Simulation summary

optPBE-vdW gives tetragonal Ba1 F1 Mn1 P1 (space group P4/nmm, no. 129) a formation energy from the elements of -1.99 eV/atom.
DFT-LDA gives cubic K2 O6 Te1 Ti1 (space group Fm-3m, no. 225) an electron effective mass m* of 0.45 m_0.
RPA@r²SCAN predicts that tetragonal ordered NbNiGe0.5Si0.5 (space group P4mm, no. 99) has a formation energy from the elements of -0.56 eV/atom.
HSE06 hybrid DFT gives high-temperature tetragonal niobium oxide phosphate (biaxial ε_∥ = +0.8%, (100) plane) a computed bandgap of 4.97 eV.
BEEF-vdW gives monoclinic Ga4 S2 Se3 (space group C2/m, no. 12) a density of states N(E) averaged over approximately E_F ± 0.2 eV of 0.215 states/eV per atom.
HSE06 hybrid DFT gives monoclinic Al2 Cs2 P2 S1 (space group C2/m, no. 12) a formation energy from the elements of -0.89 eV/atom.
HSE03+SOC gives BaZnGa (space group Imm2) a density of states N(E) averaged over approximately E_F ± 0.2 eV of 0.431 states/eV per atom.
GGA-PBEsol predicts that tetragonal Co1 Hf1 Rh2 (space group P4/mmm, no. 123) has a volume per atom of 14.0 Å³/atom.
Experimentally, unstrained Ag1 Ge1 In1 Se4 (tetragonal) has a band gap of 1.58 eV. DD-r²SCANH predicts that tetragonal Ag1 Ge1 In1 Se4 (space group I-4, no. 82) (+0.5% uniaxial strain parallel to [001]) has a computed bandgap of 2.13 eV.
GGA-PBEsol predicts that copper(II) molybdate-III (biaxial ε_∥ = -3%, (010) plane) (remark: not the ground state; doubtful; without LO-TO splitting) has a top zone-centre optical mode of 851 cm⁻¹.
GGA-PBEsol gives cubic Cu4 In1 Y1 (space group F-43m, no. 216) a volume per atom of 15.1 Å³/atom.
r2SCAN meta-GGA gives rhombohedral Au1 Ca2 Co3 (space group R-3m, no. 166) (biaxial ε_∥ = +1%, (10-10) plane) (remark: without LO-TO splitting) a top zone-centre optical mode of 235 cm⁻¹.
When CdGeP2 (I-42d) is measured, the volume is 22.15 Å³/atom (diffraction). DFT-LDA gives chalcopyrite cadmium germanium phosphide (space group I-42d, no. 122) a volume per atom of 21.5 Å³/atom.
r2SCAN meta-GGA gives orthorhombic ordered RhCd0.5Hg1.5 (space group Cmmm, no. 65) (+3% uniaxial strain parallel to [010]) a density of states N(E) averaged over approximately E_F ± 0.2 eV of 0.369 states/eV per atom, a strain energy of 3.791 meV/atom and a longitudinal stress in uniaxial tension (+) or compression (−) of 2.281 GPa.
r2SCAN meta-GGA predicts that orthorhombic F1 Pd1 S2 (space group C2221, no. 20) has a computed bandgap of 0.00 eV.
r²SCAN+rVV10+SOC gives HfTiPtS6 (space group P3m1) a directional harmonic mean hole mass ⟨1/m_h*⟩⁻¹ of 1.011 m_0.
WC predicts that tetragonal Ca1 S2 Sn1 (space group P4/mmm, no. 123) has a bulk elastic modulus of 62 GPa.
SevenNet-l3i5 (machine-learned potential) gives ZrNiCuSi2 (space group I-4m2) (+1.2% uniaxial strain along [100]) a strain energy of 0.738 meV/atom and a longitudinal stress in uniaxial tension (+) or compression (−) of 1.424 GPa.
r2SCAN meta-GGA predicts that YScV2O8 (space group I-4) has a volume per atom of 11.1 Å³/atom.
PET-MAD-S 1.6+D3(BJ) (machine-learned potential) predicts that rhombohedral F6 Rh1 Tl1 (space group R-3, no. 148) has a formation energy from the elements of -1.92 eV/atom.
DFT-LDA gives NaCdPSe4 (space group I-4) a volume per atom of 28.2 Å³/atom.
DFT-LDA gives monoclinic Ta1 Ti2 W5 (space group C2/m, no. 12) (remark: doubtful: it includes the strain energy of another functional's geometry) a formation energy from the elements of -0.07 eV/atom.
r2SCAN meta-GGA gives orthorhombic ordered Mg0.75Zn0.25S0.5Te0.5 (space group Pmm2, no. 25) a lowest Γ-point phonon frequency excluding acoustic modes (imaginary reported as negative) of 45.02 cm⁻¹.
HSE06 hybrid DFT predicts that tetragonal Ag4 La1 Zn2 (space group I4/mmm, no. 139) has a computed bandgap of 0.00 eV.